Calculated properties

Pt2NiAg2Cu7 (Pmmm)
functional: EAM (force field)
volume: 12.9 Å³/atom

KLiNb2O6 (R32)
functional: GGA-PBE
energy of formation: -2.52 eV/atom

AlBN₂ (P3m1, trigonal)
functional: rev-vdW-DF2
hole mass (harmonic mean over directions): 0.999 m_e

Ag₂NiSn (Pm, monoclinic), (001) biaxial strain, ε = +3.6%
functional: GGA-PBEsol
volume: 17.2 Å³/atom

LiNbO3-type magnesium metasilicate, (0001) biaxial strain, ε = -1.2%
functional: rigid-ion Morse (force field)
energy relative to the unstrained cell: 4.428 meV/atom
mean in-plane stress, positive in tension: -6.761 GPa

Ga₂AlSbAs₂ (I4̄m2, tetragonal)
functional: PET-OMAD-S (machine-learned potential)
lowest optical phonon at the zone centre (negative if imaginary): 60.78 cm⁻¹

HfSnS₂Se₂ (P3m1, trigonal)
functional: PET-OMat-S+D3(BJ) (machine-learned potential)
energy of formation: -0.98 eV/atom

tungsten trisulphide (Pm3̄m, cubic)
functional: optB88-vdW
volume: 25.8 Å³/atom

W₂MoReTe₈ (Pm, monoclinic), +1.6% biaxial strain parallel to (001), zero out-of-plane strain
functional: PBE+D3(BJ)
mean distance to the nearest neighbour: 2.728 Å
shortest distance from W to its first shell of neighbours: 2.677 Å
longest distance from W to its first shell of neighbours: 2.941 Å

lime (CaO), at 0.5 GPa
functional: SevenNet-0 (machine-learned potential)
remark: without LO-TO splitting
top optical phonon: 239 cm-1
lab value: CaO (Fm-3m) at ambient pressure: highest zone-centre phonon 311 cm⁻¹

HfTa₂NbO₈ (Imm2, orthorhombic), -2% axial strain in the [010] direction
functional: GGA-PBE
density of states within about 0.4 eV of the Fermi level: 0.383 states/eV per atom
energy relative to the unstrained cell: 5.818 meV/atom
uniaxial stress, positive in tension: -7.128 GPa

TiPtS₂Se₂ (P3m1, trigonal)
functional: GGA-PBE
density of states within about 0.4 eV of the Fermi level: 0.256 states/eV per atom

La₂Ag₄MgIn (P4/mmm, tetragonal)
functional: r²SCAN
lattice constant a: 5.076 Å
lattice constant c: 7.306 Å
density: 7.485 g/cm³
mean distance to the nearest neighbour: 3.119 Å

YLuO₃ (P3m1, trigonal)
functional: GGA-PBE
lowest optical phonon at the zone centre (negative if imaginary): 116.4 cm⁻¹
mean electronic relative permittivity: 4.361
long-wavelength refractive index (mean over directions): 2.088
birefringence (extraordinary less ordinary index): -0.043

LiSbS2 (C2/c)
functional: MACE-MPA-0 (machine-learned potential)
volume: 21.5 Å³/atom

ScGa₃O₆ (Cm, monoclinic)
functional: GGA-PBE
remark: doubtful: it includes the strain energy of another functional's geometry
energy of formation: -2.16 eV/atom

AlBNP (P3m1, trigonal)
functional: PBE+D3(BJ)
density of states within about 0.2 eV of the Fermi level: 0.210 states/eV per atom

Y₂PbTiO₆ (R32, rhombohedral)
functional: r²SCAN
calculated band gap: 1.60 eV

Zn₂SeTe (Pmc2₁, orthorhombic)
functional: PBE+D3(BJ)
volume: 25.7 Å³/atom

InGaAlN₃ (P3m1, trigonal)
functional: GGA-PBEsol
lattice constant a: 3.268 Å
lattice constant c: 16.07 Å
density: 5.667 g/cm³
mean distance to the nearest neighbour: 1.963 Å
shortest distance from N to its first shell of neighbours: 1.871 Å
longest distance from N to its first shell of neighbours: 2.175 Å

kesterite silver zinc tin sulfide
functional: GGA-PBEsol
transverse speed of sound in a polycrystal: 1.945 km/s
elastic Debye temperature: 232.1 K

HfZrCl₈ (P2, monoclinic), (001) biaxial strain, ε = +0.75%
functional: r²SCAN+D3(BJ)
volume: 27.4 Å³/atom

Ga₃P₂As (P3m1, trigonal)
functional: GFN1-xTB (tight binding)
lowest optical phonon at the zone centre (negative if imaginary): 53.88 cm⁻¹

Y₂ScInN₄ (I4̄m2, tetragonal)
functional: GGA-PBE
lowest optical phonon at the zone centre (negative if imaginary): -31.94 cm⁻¹